First-principles data

With PBEsol, we obtain for Ga2AlB6 (R-3m, no. 166) an average volume per atom of 9.0 Å³/atom. With rVV10, we obtain for Ti2WMoS2Se6 (Pmm2) (-1% biaxial strain in the (010) plane) (remark: without LO-TO splitting) a highest Γ-point phonon frequency of 364 cm^-1. Calculations on B5N2P2As (Imm2, no. 44) with HSE06 yield a calculated Eg^dir of 1.653 eV. With MACE-MPA-0 (machine-learned potential), we obtain for InNbO2 (R-3m, no. 166) a wavenumber of the lowest-lying optical phonon at the Brillouin zone centre (negative if imaginary) of 53.58 cm^-1. Calculations on Ca5SSe4 (Immm, no. 71) with PBEsol (remark: without LO-TO splitting) yield a highest Γ-point phonon frequency of 265 cm^-1. Calculations on moganite (SiO2) (+3% (100) biaxial strain) with BKS (force field) (remark: doubtful) yield a ΔE vs. the undeformed cell of 9.174 meV/atom and a mean in-plane normal stress in the tension-positive convention of 3.894 GPa. Calculations on In4CuAu (P4/mmm, no. 123) (-0.5% (110) biaxial strain) with HSE06 yield a calculated band-gap energy of 0.00 eV. With LDA, we obtain for rock-salt InN (Fm-3m, no. 225) an average volume per atom of 12.2 Å³/atom. When InN (P63mc) is measured, the volume is 15.39 Å³/atom (diffraction). Calculations on In2Sc3P3N2 (C2/m) with PET-OMAD-S (machine-learned potential) yield an average volume per atom of 16.7 Å³/atom. Calculations on Zr5Ru3 (P4/mmm) with WC yield a density of states N(E) averaged over approximately EF ± 0.2 eV of 0.726 states/eV per atom. With r2SCAN+rVV10, we obtain for YSi2TaO8 (I-4, no. 82) (remark: doubtful) a CBM effective mass of 5.45 m_0. With HSE06, we obtain for GaMn2Re (Fm-3m, no. 225) (remark: doubtful: the cells may be in different spin or electronic states, so their differences needn't come from the stated change) a wavenumber of the lowest-lying optical phonon at the Brillouin zone centre (negative if imaginary) of 71.87 cm^-1.